Computed values

With r2SCAN meta-GGA, we obtain for a 2D sheet of Mo2S2SeTe a calculated widest gap near the Fermi level of 1.434 eV and a calculated gap between filled and empty levels of 1.434 eV.
With GW (G0W0 from r2SCAN), we obtain for a neutral Te vacancy (next to 4 Zn) in HgZn3STe3 (Amm2) (32-atom cell) a calculated widest gap near the Fermi level of 0.902 eV and a calculated gap between filled and empty levels of 0.902 eV.
With r2SCAN meta-GGA, we obtain for Cu-site vanadium in Cu2GeO4 (Fddd) (sublattice concentration 1/8) (remark: doubtful: the moment doesn't fit the electron count, so bands are partly filled on this k-mesh) a calculated widest gap near the Fermi level of 0.273 eV and a calculated gap between filled and empty levels of 0.000 eV.
With r2SCAN+rVV10, we obtain for Cu substituting for Si in Si2N2O (Cmc21) (1 in 16) (remark: doubtful: the cell isn't fully relaxed) a calculated widest gap near the Fermi level of 4.470 eV and a calculated gap between filled and empty levels of 0.479 eV.
Calculations on a neutral B vacancy (site 1 of 2) in YbAl3B4O12 (R32) (40-atom cell) with r2SCAN meta-GGA (remark: 4f levels left out; 4f moments left out) yield a calculated widest gap near the Fermi level of 4.662 eV and a calculated gap between filled and empty levels of 0.782 eV.
Calculations on S-site Br in Cd2HgS2Se (I-4m2) (sublattice concentration 1/10) with HSE06 hybrid DFT yield a calculated widest gap near the Fermi level of 1.166 eV and a calculated gap between filled and empty levels of 0.000 eV.
With HSE06 hybrid DFT, we obtain for a neutral In-site vacancy (site 3 of 4) in As5Ga2In4P (Pmm2) (24-site supercell) a calculated widest gap near the Fermi level of 0.476 eV and a calculated gap between filled and empty levels of 0.000 eV.
Calculations on NiS4Zr2 (Cm) with HSE06 hybrid DFT yield a calculated widest gap near the Fermi level of 0.809 eV and a calculated gap between filled and empty levels of 0.809 eV.
With LAK, we obtain for Bi substituting for Ca in CaMnC2O6 (R-3) (1 in 4) a calculated widest gap near the Fermi level of 2.053 eV and a calculated gap between filled and empty levels of 0.000 eV.
With HSE06 hybrid DFT, we obtain for Ge-site Ir in Ge2N2O (Cm) (sublattice concentration 1/12) a calculated widest gap near the Fermi level of 2.018 eV, a calculated gap between filled and empty levels of 2.018 eV, a net spin moment of the cell of 1 μB and a largest spin moment on one atom of 0.440 μB.
Calculations on a neutral Se-site vacancy in cobalt phosphoselenide (CoPSe) (P2_13) (48-site supercell) with HSE06 hybrid DFT yield a calculated widest gap near the Fermi level of 1.084 eV and a calculated gap between filled and empty levels of 1.084 eV.
Calculations on cobaltic chloride (CoCl3) (C2/m) with r2SCAN meta-GGA yield a calculated widest gap near the Fermi level of 1.598 eV and a calculated gap between filled and empty levels of 1.598 eV.
Calculations on S-site P in BiGaO2S (P4mm) (sublattice concentration 1/6) with HSE06 hybrid DFT yield a calculated widest gap near the Fermi level of 0.873 eV, a calculated gap between filled and empty levels of 0.748 eV, a net spin moment of the cell of 1 μB and a largest spin moment on one atom of 0.317 μB.
With HSE06 hybrid DFT, we obtain for Ti-site Zr in barium metatitanate (BaTiO3) (Amm2) (x_Zr = 12.5%) a calculated widest gap near the Fermi level of 3.923 eV and a calculated gap between filled and empty levels of 3.923 eV. When undoped BaTiO3 (perovskite, P4mm) is measured, the band gap is 3.3 eV (approximate).
Calculations on scheelite-type strontium molybdate(VI) with DD-r2SCANH yield a calculated widest gap near the Fermi level of 6.586 eV and a calculated gap between filled and empty levels of 6.586 eV.
Calculations on a neutral H vacancy (next to 1 O) in K2H6CoP2O8 (C2/m) (38-atom cell) with HSE06 hybrid DFT (remark: doubtful) yield a calculated widest gap near the Fermi level of 2.267 eV.
With HSE06 hybrid DFT, we obtain for a neutral O vacancy (site 1 of 5) in HfZrO4 (I41md) (24-atom cell) a calculated widest gap near the Fermi level of 3.445 eV and a calculated gap between filled and empty levels of 2.031 eV.
Calculations on F6PbRe (R-3) with HSE06 hybrid DFT yield a calculated widest gap near the Fermi level of 3.764 eV, a calculated gap between filled and empty levels of 3.764 eV and a largest spin moment on one atom of 2.697 μB.
Calculations on Cd3STe2 (P1) with HSE06 hybrid DFT yield a calculated widest gap near the Fermi level of 1.017 eV and a calculated gap between filled and empty levels of 1.017 eV.
Calculations on a neutral As-site vacancy (site 2 of 6) in Al3As6GaIn2 (P3m1) (36-site supercell) with mBEEF yield a calculated widest gap near the Fermi level of 0.319 eV and a calculated gap between filled and empty levels of 0.000 eV.
With B3LYP, we obtain for a neutral Te vacancy (site 2 of 6) in CdHgTe2 (P3m1) (36-atom cell) a calculated widest gap near the Fermi level of 1.016 eV and a calculated gap between filled and empty levels of 1.016 eV.
With HISS, we obtain for F-site O (site 1 of 3) in a sheet of F7In3Se (sublattice concentration 1/21) a calculated widest gap near the Fermi level of 4.194 eV, a calculated gap between filled and empty levels of 0.106 eV, a net spin moment of the cell of 1 μB and a largest spin moment on one atom of 0.331 μB.
Calculations on InSiTe3 (P-31m) with mBEEF yield a calculated widest gap near the Fermi level of 0.716 eV and a calculated gap between filled and empty levels of 0.716 eV.
With r2SCAN+D3(BJ), we obtain for ordered Cd0.75Hg0.25Se (Pmn2_1) a calculated widest gap near the Fermi level of 0.652 eV and a calculated gap between filled and empty levels of 0.652 eV.
Calculations on fergusonite lutetium orthotantalate (C2/c) with HSE12 yield a calculated widest gap near the Fermi level of 6.145 eV and a calculated gap between filled and empty levels of 6.145 eV.
With HSE06 hybrid DFT, we obtain for a neutral Na interstitial in Au2KNaSe2 (Amm2) (24-site supercell) a calculated widest gap near the Fermi level of 1.424 eV and a calculated gap between filled and empty levels of 0.000 eV.
Calculations on Rb-site K (site 1 of 2) in RbSe (P31m) (sublattice concentration 1/18) with SCAN yield a calculated widest gap near the Fermi level of 1.240 eV and a calculated gap between filled and empty levels of 1.240 eV.
Calculations on S-site Se (site 6 of 8) in Cd2Mg3S8Zn3 (Pm) (sublattice concentration 1/16) with HSE06 hybrid DFT yield a calculated widest gap near the Fermi level of 2.926 eV and a calculated gap between filled and empty levels of 2.926 eV.
With HSE06 hybrid DFT, we obtain for Pb-site Be in lead diselenide (PbSe2) (I4/mcm) (sublattice concentration 1/8) a calculated widest gap near the Fermi level of 0.491 eV and a calculated gap between filled and empty levels of 0.491 eV.
With HSE06 hybrid DFT, we obtain for Mg-site Se in antifluorite magnesium methanide (sublattice concentration 1/32) a calculated widest gap near the Fermi level of 1.147 eV and a calculated gap between filled and empty levels of 1.147 eV.
Calculations on O-site Cl (site 3 of 4) in Ruddlesden–Popper Ca3Mn2O7 (Cmc2_1) (sublattice concentration 1/28) with HSE06 hybrid DFT (remark: not the ground state) yield a calculated widest gap near the Fermi level of 0.830 eV, a calculated gap between filled and empty levels of 0.000 eV, a net spin moment of the cell of 25 μB and a largest spin moment on one atom of 3.200 μB. Measurements on undoped Ca3Mn2O7 (Cmc21) find a band gap of 1.29 eV (polycrystal, 295 K, diffuse reflectance).
Calculations on W substituting for Y (site 2 of 2) in cubic Y2O3 (Ia-3) (1 in 16) with HSE06 hybrid DFT yield a calculated widest gap near the Fermi level of 3.316 eV, a calculated gap between filled and empty levels of 1.940 eV and a net spin moment of the cell of 3 μB. Experiment gives undoped Y2O3 (Ia-3) a band gap of 5.5 eV.